Calculated properties

At the r2SCANh level, AgScSe2 (C2/m) shows a theoretical band-gap energy of 1.54 eV.
According to DD-RSH-CAM, Ga2SSe2 (Cm) has a theoretical band-gap energy of 1.92 eV.
According to HSE, VRuO4 (Cmmm) (on the lattice of TaRuO4) has a theoretical band-gap energy of 0.00 eV.
At the HSE level, BaGe2LaRu2 (P4mm) shows a theoretical band-gap energy of 0.00 eV.
In experiments on O2Sn (P42/mnm), the band gap is 3.6 eV (bulk). According to DD-r2SCANH, rutile O2Sn has a theoretical band-gap energy of 3.71 eV.
According to SCAN, Al3AuCa3Si2 (P-62m) has a theoretical band-gap energy of 0.00 eV.
According to GGA-PBEsol, MgPt5 (Cmmm) (under uniaxial strain of +1.5% in the [100] direction, other dimensions fixed) has a theoretical band-gap energy of 0.00 eV.
At the TASK level, AsGa3P2 (Imm2) shows a theoretical band-gap energy of 2.28 eV.
According to HSE, As2CaLi4 (R-3m) has a theoretical band-gap energy of 1.56 eV.
At the revTPSS level, C4GePb2Si3 (I-4m2) (in the unit cell of Sn2Si3C4Ge) shows a theoretical band-gap energy of 0.00 eV.
According to M11-L, Sr2K2AsPO8 (Amm2) has a theoretical band-gap energy of 4.47 eV.
At the PBE0-1/3 level, PbTe4Zn3 (R3m) shows a theoretical band-gap energy of 2.23 eV.
According to HISS, GaNi2Sc3 (P4/mmm) has a theoretical band-gap energy of 0.00 eV.
At the rVV10 level, BSc2 (P-3m1) (in the unit cell of Sc2C) shows a theoretical band-gap energy of 0.00 eV.
At the GGA-PBEsol level, BGaP2 (P3m1) (remark: doubtful: the gap is so narrow that the bands may be crossed or inverted) shows a theoretical band-gap energy of 0.02 eV.
Experimentally, MgTe (F-43m) has a band gap of 3.5 eV (quoted in the Experimental column of Table 1). According to r²SCAN, MgTe (R3m) has a theoretical band-gap energy of 3.13 eV.
Measurements on unstrained Si (4-layer polytype, P63/mmc) find a band gap of 1.2 eV (optical transmission). According to CAM-B3LYP, hexagonal diamond Si (-1.5% equibiaxial strain in (0001)) has a theoretical band-gap energy of 3.78 eV.
According to GGA-PBEsol, Mo3Nb2Ti (P4/mmm) has a theoretical band-gap energy of 0.00 eV.
At the HSE level, Al2S3SeSn2 (Fmm2) shows a theoretical band-gap energy of 0.00 eV.
In experiments on BaO5Ti2 (C2), the band gap is 3.4 eV (single crystal, optical absorption edge). According to HSE, BaO5Ti2 (C2) has a theoretical band-gap energy of 3.79 eV.
At the r2SCAN+D4 level, CsLiO4S (F-43m) shows a theoretical band-gap energy of 6.04 eV.
According to MS0, B2NAs (R3m) has a theoretical band-gap energy of 0.17 eV.
At the WC level, Br3KRb2 (P-3m1) shows a theoretical band-gap energy of 4.30 eV.
According to HSE, LiRh2Ge (Fm-3m) has a theoretical band-gap energy of 0.00 eV.
At the DSH+SOC level, F2Xe (I4/mmm) (pressure: 4 GPa) shows a theoretical band-gap energy of 5.88 eV.
Experimentally, unstrained InLiSe2 (Pna21) has a band gap of 2.83 eV (298 K). According to HLE17, InLiSe2 (I-42d) (in the unit cell of LiGaSe2) has a theoretical band-gap energy of 2.56 eV.
At the HISS level, CrNTa (P4/nmm) (in the unit cell of ZrCrN) shows a theoretical band-gap energy of 0.00 eV.
At the sX-LDA level, Mg2Sn2GeO8 (C2) shows a theoretical band-gap energy of 4.13 eV.
According to HSE, Bi2CdRb2Zn (P-6m2) (in the unit cell of Rb2CdZnSb2) has a theoretical band-gap energy of 0.00 eV.
At the BLYP level, ordered Cs0.5Rb0.5F (P4/mmm) shows a theoretical band-gap energy of 6.36 eV.
According to HSE, Cu2GeHgS2Te2 (Fmm2) (remark: doubtful) has a theoretical band-gap energy of 0.58 eV.
According to GGA-PBEsol, Sc5AuS8 (F-43m) (on the lattice of Sc5AgS8) has a theoretical band-gap energy of 0.85 eV.